Q: What does DFT-PBEsol give for monoclinic Cd₂Li₄SiGeO₈ (Pm)?
A: The volume is 11 Å³/atom.

Task: estimate the DFT-PBE result for rhombohedral Ga₄C (R3̄m) ((0001) in-plane biaxial strain of +1%).
Answer: volume 20 Å³/atom

Q: What does MACE-MPA-0 (machine-learned potential) give for T′-CuLa₂O₄ (I4/mmm)?
A: The volume is 15 Å³/atom.
Measurements on CuLa2O4 (Cmce) find a volume of 13.63 Å³/atom (diffraction).

Task: estimate the DFT-PBEsol result for Mg2Zn3O5 (Cm) (-1.2% biaxial strain in the (001) plane).
Answer: volume 12 Å³/atom

Task: estimate the MACE-MPA-0 (machine-learned potential) result for trigonal GeNbCSn (P3m1).
Answer: volume 19 Å³/atom

Q: What does DFT-PBEsol give for tetragonal Cd₅S₂Se₂Te (I4̄m2) (pressure: 1 GPa)?
A: The volume is 27 Å³/atom.

Task: estimate the DFT (r2SCAN) result for rhombohedral AlSb (R3̄m) (pressure: 8 GPa).
Answer: volume 20 Å³/atom
When AlSb (F-43m) at ambient pressure is measured, the volume is 28.86 Å³/atom (diffraction).

Task: estimate the revTPSS result for tetragonal NbRuN₂ (P4/mmm).
Answer: volume 10 Å³/atom

Task: estimate the PET-OMat-S+D3(BJ) (machine-learned potential) result for monoclinic ordered Hf₀.₇₅Zr₀.₂₅S₂ (C2/m) ((100) in-plane biaxial strain of +3%).
Answer: volume 23 Å³/atom

Q: What does DFT-PBEsol give for trigonal GaIn₂P₃ (P3m1)?
A: The volume is 24 Å³/atom.

Q: What does PET-MAD-S 1.6 (machine-learned potential) give for rhombohedral ordered Ga₀.₅Al₁.₅O₃ (R3) ((112̄0) in-plane biaxial strain of -1.5%)?
A: The volume is 9 Å³/atom.

Task: estimate the DFT-PBE result for FePt3Ni2 (Pmmm) (+1% biaxial strain in the (001) plane).
Answer: volume 14 Å³/atom

Task: estimate the GFN1-xTB (tight binding) result for hexagonal SiC (P6̄m2) ((0001) in-plane biaxial strain of +2.4%).
Answer: volume 17 Å³/atom
Experimentally, unstrained SiC (R3m) has a volume of 10.33 Å³/atom (diffraction).

Task: estimate the rev-vdW-DF2 result for monoclinic MoSnSe₄ (P2/m).
Answer: volume 23 Å³/atom

Q: What does SevenNet-0 (machine-learned potential) give for monoclinic ordered NiGe₀.₁₂₅Si₀.₈₇₅ (Pm) ((100) in-plane biaxial strain of +3%)?
A: The volume is 13 Å³/atom.

Q: What does DFT-PBE give for tetragonal Pb₃Sn (P4̄m2)?
A: The volume is 42 Å³/atom.